Simulation summary

Within vdW-DF3-opt2, rock-salt HfC is found to have an elastic constant C33 of 539 GPa, an elastic constant C44 of 171 GPa and an elastic constant C66 of 171 GPa. Measurements on it find a C44 of 180 GPa (B1 NaCl, 298 K). alpha-Fe was studied in r2SCAN+rVV10, where its elastic constant C33 equals 233 GPa, its elastic constant C44 equals 104 GPa and its elastic constant C66 equals 104 GPa. In the lab, it shows a C44 of 116 GPa (bcc, 250 K). Within OFR2, skutterudite PrRu₄P₁₂ is found to have an elastic constant C33 of 312 GPa, an elastic constant C44 of 107 GPa and an elastic constant C66 of 107 GPa. Within revPBE+D3, CsH₂PO₄ in P2₁/m is found to have an elastic constant C33 of 33.3 GPa, an elastic constant C44 of 8.1 GPa and an elastic constant C66 of 6.2 GPa. rock-salt SrSe was studied in RPBE, where its elastic constant C33 equals 80.3 GPa, its elastic constant C44 equals 21.0 GPa and its elastic constant C66 equals 21.0 GPa. tetragonal LiLuF₄ was studied in RPBE, where its elastic constant C33 equals 134 GPa, its elastic constant C44 equals 33.5 GPa and its elastic constant C66 equals 23.9 GPa. nickelphosphide (Ni₃P) was studied in DFT (PBE), where its elastic constant C33 equals 273 GPa, its elastic constant C44 equals 61.0 GPa and its elastic constant C66 equals 73.8 GPa. Within r2SCAN0, Ca(OH)2 in P-3m1 is found to have an elastic constant C33 of 41.8 GPa, an elastic constant C44 of 11.8 GPa and an elastic constant C66 of 38.1 GPa. Experiment gives it a C33 of 35.4 GPa (single crystal, Brillouin scattering), a C44 of 11.4 GPa (single crystal, Brillouin scattering) and a C66 of 35 GPa (portlandite, single crystal, Brillouin spectroscopy). alpha-Fe2O3 in R-3c was studied in HSE06+D3, where its elastic constant C33 equals 334 GPa, its elastic constant C44 equals 92.7 GPa and its elastic constant C66 equals 99.0 GPa. Measurements on it find a C33 of 299.2 GPa (single crystal, 298 K, ultrasonic), a C44 of 85.69 GPa (hematite, single crystal, 298 K) and a C66 of 93.5 GPa (hematite, single crystal). karrooite (MgTi₂O₅) in Cmcm was studied in revPBE+D3, where its elastic constant C33 equals 246 GPa, its elastic constant C44 equals 76.8 GPa and its elastic constant C66 equals 48.9 GPa. Within r2SCAN+D3, strontianite (SrCO₃) is found to have an elastic constant C33 of 112 GPa, an elastic constant C44 of 40.3 GPa and an elastic constant C66 of 29.2 GPa. hexagonal close-packed Y was studied in BLYP, where its elastic constant C33 equals 75.8 GPa, its elastic constant C44 equals 23.1 GPa and its elastic constant C66 equals 23.9 GPa. As measured, Y (P63/mmc) has a C33 of 76.9 GPa (295 K, measured values compiled by Hearmon), a C44 of 24.3 GPa (295 K, measured values compiled by Hearmon) and a C66 of 24.7 GPa (hexagonal, single crystal, 298 K).